Pt₂VTa₅ (P-4m2, No. 115) by SCAN+rVV10 (remark: doubtful: it includes the strain energy of another functional's geometry) → alloy formation enthalpy from the Pm-3n parent compounds V₃Pt and Ta₃Pt 9.599 meV atom⁻¹
NiPdPt₃Fe₅ (P4mm, No. 99) by DFT-r2SCAN → formation enthalpy -0.2 eV per atom
CrMo₄Ta₃ (P4/mmm, No. 123) by DFT-PBEsol → compression modulus 253 GPa
AgPdSr₂ (P2₁/m, No. 11), (010)-oriented surface, 6.9 Å film by DFT-HSE06 → electronic density of states near the Fermi level (within about 0.2 eV) 0.581 states/eV per atom
Y2NCl3 (Pbcn) by DFT-r2SCAN → length of lattice vector a 12.83 Å, b lattice parameter 6.689 Å, unit-cell edge length c 6.115 Å; vs measured: a = 12.761, b = 6.676, c = 6.1 Å (on the paper's own axes)
NbZr₂HfN₄ (R3m, No. 160), (11-20)-oriented surface, 4.8 Å film by DFT-PBEsol → electronic density of states near the Fermi level (within about 0.2 eV) 0.574 states/eV per atom
Ga3Al3P5Sb (P3m1), neutral P vacancy (site 1 of 5), 36-atom cell, from the pure elements by PET-OMAD-S (machine-learned potential) → E_form 3.5 eV
LiAg3I4 (I-42m), neutral Li-on-Ag antisite (site 1 of 2), 32-atom cell, from the pure elements by optB88-vdW (remark: doubtful: it includes the strain energy of another functional's geometry) → E_form -2.2 eV
CuAg₂ (P-3m1, No. 164), lithium at the silver position (Li_Ag) (site 1 of 3), 1 in 24 by r²SCAN+SOC (remark: doubtful: it includes the strain energy of another functional's geometry) → ΔE_sub -0.5 eV
Ru₂Ba₃NaO₉ (P-3m1, No. 164) by rMS-RPBEl → electronic density of states near the Fermi level (within about 0.4 eV) 0.629 states/eV per atom
rhombohedral NiLaO₃, sodium at the lanthanum position (Na_La), 1 in 8 by DFT-HSE06 (remark: doubtful) → electronic density of states near the Fermi level (within about 0.4 eV) 0.083 states/eV per atom, M_tot per cell 6 Bohr magnetons, maximum site-projected spin moment 1.141 Bohr magnetons
Sc₆Te₂Se (C2/m, No. 12), neutral interstitial selenium (Seᵢ), 27-atom cell by r²SCAN+SOC → electronic density of states near the Fermi level (within about 0.4 eV) 0.721 states/eV per atom
InAgSe₂O₈ (C2/m, No. 12), fluorine at the oxygen position (F_O) (site 2 of 3), 1 in 32 by DFT-r2SCAN → M_tot per cell 1 Bohr magnetons, maximum site-projected spin moment 0.395 Bohr magnetons
ordered Mg₀.₅Zn₀.₅Se₀.₇₅Te₀.₂₅ (Cm, No. 8), (010)-oriented surface, 8.3 Å film by HISS → ionisation energy 6.8 eV
Sc₅GeSe₅ (C2/m, No. 12) by DFT-r2SCAN → electronic density of states near the Fermi level (within about 0.4 eV) 0.242 states/eV per atom
WZrO₄ (I4₁/amd, No. 141), (110)-oriented surface, 7.0 Å film by MS0 → work function 3.1 eV